1. SiC [P3m1, trigonal], under uniaxial strain of -1% in the [1-100] direction: PET-OMAD-S (machine-learned potential) mean lattice thermal conductivity at 300 K 309.5 W/(m K), lattice thermal conductivity across the c axis at 300 K 355.6 W/(m K), lattice thermal conductivity along the c axis at 300 K 217.3 W/(m K), mean lattice thermal conductivity at 300 K with a single isotope of each element 347.8 W/(m K); vs lab value: unstrained SiC (4H, P63mc): thermal conductivity = 345 W/(m K) (single crystal, along c, 300 K, semi-insulating); unstrained SiC (6H, P63mc): thermal conductivity = 490 W/(m K) (single crystal, in the basal plane, 300 K, high purity); unstrained SiC (α, P63mc): thermal conductivity = 490 W/(m K) (300 K)
2. GaB3P4 [P-43m]: DFT (PBEsol) mean lattice thermal conductivity at 300 K 93.64 W/(m K), mean lattice thermal conductivity at 300 K with a single isotope of each element 102.4 W/(m K)
3. rock-salt SrO [Fm-3m]: PET-OMat-S (machine-learned potential) mean lattice thermal conductivity at 300 K 10.07 W/(m K), mean lattice thermal conductivity at 300 K with a single isotope of each element 10.10 W/(m K); vs lab value: thermal conductivity = 10 W/(m K) (300 K)
4. spinel ZnGa2O4 [Fd-3m]: PET-OMat-S (machine-learned potential) mean lattice thermal conductivity at 300 K 18.19 W/(m K), mean lattice thermal conductivity at 300 K with a single isotope of each element 18.46 W/(m K); vs lab value: thermal conductivity = 22.1 W/(m K) (single crystal, 295 K, laser flash diffusivity)
5. c-BN: PET-MAD-S 1.6 (machine-learned potential) mean lattice thermal conductivity at 300 K 839.2 W/(m K), mean lattice thermal conductivity at 300 K with a single isotope of each element 1644 W/(m K); vs lab value: thermal conductivity = 6 W/(cm K), or 600 W/(m K) (cubic, 300 K)
6. wurtzite CdS [P63mc], +0.5% biaxial strain in the (0001) plane: PET-OMat-S (machine-learned potential) mean lattice thermal conductivity at 300 K 15.09 W/(m K), lattice thermal conductivity across the c axis at 300 K 14.73 W/(m K), lattice thermal conductivity along the c axis at 300 K 15.80 W/(m K), mean lattice thermal conductivity at 300 K with a single isotope of each element 15.78 W/(m K); vs lab value: unstrained CdS (P63mc): thermal conductivity = 0.2 W/(cm K) (300 K); unstrained CdS (greenockite, P63mc): thermal conductivity = 14 W/(m K) (in the basal plane), thermal conductivity = 16 W/(m K) (along c)
7. InAl2PAs2 [I-4m2, tetragonal]: PET-OMat-S+D3(BJ) (machine-learned potential) (remark: doubtful) mean lattice thermal conductivity at 300 K 15.98 W/(m K), lattice thermal conductivity across the c axis at 300 K 18.88 W/(m K), lattice thermal conductivity along the c axis at 300 K 10.19 W/(m K), mean lattice thermal conductivity at 300 K with a single isotope of each element 16.00 W/(m K)
8. GaAs, shear strain of +0.75% between the [110] and [001] directions: PET-OMat-S+D3(BJ) (machine-learned potential) mean lattice thermal conductivity at 300 K 35.52 W/(m K), mean lattice thermal conductivity at 300 K with a single isotope of each element 36.24 W/(m K); vs lab value: unstrained GaAs (F-43m): thermal conductivity = 46 W/(m K) (300 K)
9. AlIn3P4 [P-43m]: DFT (PBEsol) mean lattice thermal conductivity at 300 K 36.23 W/(m K), mean lattice thermal conductivity at 300 K with a single isotope of each element 36.46 W/(m K)
10. spinel MgGa2O4 [Fd-3m, cubic]: PET-MAD-S 1.6 (machine-learned potential) mean lattice thermal conductivity at 300 K 20.52 W/(m K), mean lattice thermal conductivity at 300 K with a single isotope of each element 20.79 W/(m K); vs lab value: thermal conductivity = 16.26 W/(m K) (spinel, single crystal, 298 K)
11. hexagonal LaCl3: PET-OMat-S (machine-learned potential) mean lattice thermal conductivity at 300 K 1.708 W/(m K), lattice thermal conductivity across the c axis at 300 K 1.393 W/(m K), lattice thermal conductivity along the c axis at 300 K 2.339 W/(m K), mean lattice thermal conductivity at 300 K with a single isotope of each element 1.719 W/(m K)
12. defect chalcopyrite HgGa2S4 [I-4]: PET-MAD-S 1.6+D3(BJ) (machine-learned potential) mean lattice thermal conductivity at 300 K 2.459 W/(m K), lattice thermal conductivity across the c axis at 300 K 2.510 W/(m K), lattice thermal conductivity along the c axis at 300 K 2.357 W/(m K), mean lattice thermal conductivity at 300 K with a single isotope of each element 2.478 W/(m K)
13. CdTe, under 2 GPa: DFT (PBEsol) mean lattice thermal conductivity at 300 K 4.948 W/(m K), mean lattice thermal conductivity at 300 K with a single isotope of each element 5.060 W/(m K); vs lab value: CdTe (F-43m) at ambient pressure: thermal conductivity = 0.06 W/(cm K), or 6 W/(m K) (300 K)
14. SrMg2Sb2 [P-3m1, trigonal]: PET-OMAD-S (machine-learned potential) mean lattice thermal conductivity at 300 K 5.573 W/(m K), lattice thermal conductivity across the c axis at 300 K 5.579 W/(m K), lattice thermal conductivity along the c axis at 300 K 5.560 W/(m K), mean lattice thermal conductivity at 300 K with a single isotope of each element 5.645 W/(m K)
15. ordered Ge0.25Si0.75 [P-4m2, tetragonal], shear strain of +1.5% between the [110] and [001] directions: PET-MAD-S 1.6 (machine-learned potential) mean lattice thermal conductivity at 300 K 84.54 W/(m K), lattice thermal conductivity across the c axis at 300 K 90.20 W/(m K), lattice thermal conductivity along the c axis at 300 K 73.22 W/(m K), mean lattice thermal conductivity at 300 K with a single isotope of each element 94.39 W/(m K); vs lab value: Ge0.25Si0.75 (alloy, amorphous): thermal conductivity = 0.76 W/(m K) (298 K, cross-plane, sputtered film), thermal conductivity = 0.76 W/(m K) (film, differential 3-omega), thermal conductivity = 0.76 W/(m K) (298 K, sputtered film, out-of-plane)
16. MgCN2 [R-3m, rhombohedral]: PET-OMat-S (machine-learned potential) mean lattice thermal conductivity at 300 K 16.39 W/(m K), lattice thermal conductivity across the c axis at 300 K 15.07 W/(m K), lattice thermal conductivity along the c axis at 300 K 19.01 W/(m K), mean lattice thermal conductivity at 300 K with a single isotope of each element 16.83 W/(m K)